First-principles data

tetragonal ordered CdS₀.₇₅Se₀.₂₅ in No. 139 was studied in PBEsol, where its formation energy equals -0.53 eV/atom.
Within PET-OMAD-S (machine-learned potential), B3As2N in Cmc21 is found to have a formation energy of -0.16 eV/atom.
monoclinic SrSn₂Sb₂ in No. 12 was studied in HSE06, where its volume equals 32.6 Å³/atom.
Within MACE-MPA-0+D3(BJ) (machine-learned potential), tetragonal AgInS₂ in No. 115 is found to have a volume of 24.3 Å³/atom. In the lab, AgInS2 (R-3m) shows a volume of 19.76 Å³/atom (diffraction).